compound, space group, system, theory, remark, result, experimental value
sylvanite (AgAuTe4), -, -, "HSEsol, Reuss's bound, as under hydrostatic pressure", -, bulk modulus 36 GPa, "bulk modulus = 41.1 GPa (low-pressure monoclinic P2/c, single crystal, 300 K, high-pressure XRD)"
GdFe3(BO3)4, R32, -, r2SCAN+D3, -, calculated band gap 1.93 eV, -
HgCdSBr, Cmmm, -, DFT (PBEsol), -, formation energy -0.26 eV/atom, -
hexagonal Ge3Lu5, P6_3/mcm, -, rVV10, -, volume 23.3 Å³/atom, -
monoclinic Al2Mo3O12, -, -, r2SCAN+D4, -, lattice constant a 15.396 Å; lattice constant b 9.029 Å; lattice constant c 15.355 Å; cell angle β 109.14 degrees, -
NaCl-type SrTe, -, -, HSE06 hybrid DFT, -, formation energy -1.96 eV/atom, -
lawrencite (Cl2Fe), R-3m, -, PBEsol+U, "of the electrons alone, at long wavelengths, on the crystal relaxed again in that, with a U of 3.5 eV on Fe; relaxed again into space group R-3m", refractive index 1.85; birefringence 0.300, "refractive index = 1.567 (lawrencite, at 589 nm)"
hcp Gd, P6_3/mmc, -, vdW-DF-cx, -, bulk modulus 38 GPa, bulk modulus = 37.9 GPa (hexagonal)
orthorhombic Ag4O7V2, Pbca, -, HSE06 hybrid DFT, it relaxed far from the starting structure, formation energy -1.37 eV/atom, -
cubic Br6Rb2Sn, -, -, r2SCAN0, -, formation energy -1.44 eV/atom, -
hexagonal CInTi2, P6_3/mmc, -, r2SCAN+D3, -, lattice constant a 3.115 Å; lattice constant c 14.050 Å, "a = 3.134, c = 14.077 Å (polycrystal, X-ray diffraction)"
orthorhombic CePt, Cmcm, -, revTPSS, -, net magnetic moment 0.33 μB/atom, -
monoclinic BaGa4Se7, Pc, -, revPBE, -, volume 29.2 Å³/atom, "volume = 26.01 Å³/atom (93 K, diffraction)"
orthorhombic ClOV, Pmmn, at the r2SCAN+U+rVV10 geometry, LC-ωPBE, -, calculated band gap 8.89 eV, band gap = 2.0 eV
triclinic KSbSe2, P-1, -, HSE06 hybrid DFT, it relaxed far from the starting structure, volume 34.0 Å³/atom, volume = 30.48 Å³/atom (diffraction)
orthorhombic O20P5Rb3Ti3, Pca2_1, -, B3LYP, -, calculated band gap 4.53 eV, "band gap = 3.54 eV (orthorhombic, UV-Vis diffuse reflectance)"
L12 CrPt3, -, -, r2SCAN0, -, lattice constant a 3.901 Å, a = 3.874 Å (quoted Cr-Cr distance along the cube edge)
perovskite KMgF3, Pm-3m, -, r2SCAN+D4, the highest of several, LO phonon at Γ 572 cm⁻¹, -
CsCl-type AlRh, -, -, r2SCAN+rVV10, -, cohesive energy 5.94 eV per atom, -
eta′-Cu6Sn5, -, -, r2SCAN meta-GGA, -, lattice constant a 10.985 Å; lattice constant b 7.275 Å; lattice constant c 9.833 Å; cell angle β 98.59 degrees, "a = 11.022, b = 7.282, c = 9.827 Å (on the paper's own axes)"
FeSb2O4, P42/mbc, -, r2SCAN+rVV10, -, spin moment of Fe 3.41 μB, "ordered moment = 3.8 μB (for Fe, 4.2 K, neutron powder diffraction)"
tetragonal Mn2Sb, -, -, BEEF-vdW, -, volume 17.8 Å³/atom, volume = 18.17 Å³/atom (diffraction)
hexagonal Na2O2, P-62m, -, optB86b-vdW, -, volume 12.4 Å³/atom, volume = 12.48 Å³/atom (diffraction)
rhombohedral B6P, R-3m, -, BLYP, -, formation energy -0.31 eV/atom, "formation enthalpy = -129.7 kJ/mol (298 K, from white phosphorus; uncertainty up to 25 kcal/mol; assumed Debye temperature used, vapour equilibrium)"